GGA-PBE predicts that AlN in No. 187 (initialized in the P-6m2 phase) has a calculated minimum direct band gap of 2.007 eV. Measurements on AlN (F-43m) find a smallest direct gap of 5.93 eV (film, spectroscopic ellipsometry). r²SCAN predicts that Rb5Cl4I in No. 123 (fixed Cs5Cl4I cell) has a calculated minimum direct band gap of 4.069 eV. HSE gives HgCdSeTe in No. 156 (-1% axial strain in the [0001] direction) a calculated minimum direct band gap of 0.281 eV. optB88-vdW predicts that a 2D form of Ti2GeO2 (fixed V2GeO2 cell) has a calculated minimum direct band gap of 0.420 eV. revPBE predicts that AlNO4 in No. 152 (+1.5% shear deformation between [0001] and [1-100]) has a calculated minimum direct band gap of 5.818 eV. GW (G0W0@PBE) gives TiZrS4 in No. 164 (biaxially strained by +3% in the (0001) plane, cell otherwise fixed) a calculated minimum direct band gap of 1.256 eV. RPBE gives In5P4As in No. 44 a calculated minimum direct band gap of 0.314 eV. HSEsol gives BaTiO3 in Amm2 (+3% uniaxial strain along [010]) a calculated minimum direct band gap of 4.638 eV. Measurements on unstrained BaTiO3 (tetragonal, P4mm) find a smallest direct gap of 3.05 eV (single crystal, 298 K, from k^2 extrapolation, optical absorption edge).